Calculated properties

MACE-MPA-0 (machine-learned potential) gives AgCu2Ni (No. 123) an incompressibility of 129 GPa.

When YCu (Pm-3m) is measured, the bulk modulus is 70.1 GPa (single crystal, from measured single-crystal elastic constants). PBEsol predicts that YCu (Pm-3m) has an incompressibility of 78 GPa.

Experimentally, O2Zr (O2Zr type, 7-coordinated, P21/c) at ambient pressure has a bulk modulus of 210 GPa. PET-OMAD-S (machine-learned potential) gives monoclinic O2Zr (No. 14) (at 6 GPa) an incompressibility of 174 GPa.

PET-OMAD-S (machine-learned potential) gives Al2BeRh3 (No. 164) an incompressibility of 193 GPa.

Experiment gives Ag (Fm-3m) at ambient pressure a bulk modulus of 100.7 GPa (298 K, isothermal). PET-OMAD-S (machine-learned potential) predicts that fcc Ag (at 6 GPa) has an incompressibility of 138 GPa.

In experiments on Cu (Fm-3m), the bulk modulus is 137.3 GPa (fcc, 300 K, resonant ultrasound spectroscopy). PBEsol predicts that fcc Cu has an incompressibility of 165 GPa.

PET-OMAD-S (machine-learned potential) predicts that I4K3Li (No. 221) has an incompressibility of 14 GPa.

PBEsol gives fluorite-type H2Lu an incompressibility of 99 GPa.

PBEsol predicts that Pb3Se4Sr (No. 221) has an incompressibility of 51 GPa.

PBEsol gives AlI (P63/mmc) an incompressibility of 12 GPa.

PBEsol predicts that L21 AlCu2Ti (at 4 GPa) has an incompressibility of 166 GPa.

PBEsol predicts that AgAuIn (No. 216) has an incompressibility of 89 GPa.

PBEsol gives AlBe2Rh3 (No. 164) an incompressibility of 220 GPa.

PBEsol gives CaMg3O4 (No. 221) an incompressibility of 143 GPa.

PBEsol predicts that AlGaN2 (No. 156) (-2.4% biaxial strain in the (0001) plane) has an incompressibility of 226 GPa.

PBEsol gives LuRu2Sn (No. 225) an incompressibility of 176 GPa.

PBEsol gives Ba2Mg4BiAs3 (Cm) an incompressibility of 45 GPa.

r2SCAN gives C2HfVW (No. 160) an incompressibility of 251 GPa.

PET-OMAD-S (machine-learned potential) gives In3N4Sc (No. 221) an incompressibility of 183 GPa.

Experimentally, O2Si (α-quartz) has a bulk modulus of 37.8 GPa (298 K, adiabatic, isotropic average). PBEsol gives O2Si (No. 141) an incompressibility of 237 GPa.

Measurements on unstrained Na2S (antifluorite, Fm-3m) find a bulk modulus of 49.4 GPa. PBEsol gives cubic Na2S (-1.5% biaxial strain in the (110) plane) an incompressibility of 32 GPa.

Experiment gives Ca2N (R-3m) a bulk modulus of 45 GPa (synchrotron powder XRD in a diamond-anvil cell at room temperature). PET-OMAD-S (machine-learned potential) gives Ca2N (R-3m) an incompressibility of 19 GPa.

PET-MAD-S 1.6 (machine-learned potential) predicts that C2SiW (No. 156) has an incompressibility of 237 GPa.

PBEsol predicts that BaBi3 (No. 221) has an incompressibility of 46 GPa.

PBEsol predicts that antifluorite Rb2S (No. 225) has an incompressibility of 18 GPa.

PBEsol predicts that B2 AlIr has an incompressibility of 250 GPa.

PET-OMAD-S (machine-learned potential) predicts that Al3InP4 (No. 215) has an incompressibility of 78 GPa.

SevenNet-0 (machine-learned potential) predicts that HfZrTi2N4 (P4mm) has an incompressibility of 300 GPa.

Experiment gives HNi (Fm-3m) a bulk modulus of 191 GPa (gamma2, fcc metal lattice with octahedral H (rocksalt), powder, 300 K, x-ray diffraction equation of state). PBEsol gives beta-HNi an incompressibility of 226 GPa.

PBEsol predicts that Sr3CdO4 (Pm-3m) has an incompressibility of 101 GPa.

Experiment gives F2Sr (Fm-3m) a bulk modulus of 70 GPa (cubic, polycrystal, 293 K). PET-OMAD-S (machine-learned potential) predicts that cubic F2Sr has an incompressibility of 74 GPa.

PBEsol gives D022 NbAl3 (I4/mmm) an incompressibility of 134 GPa.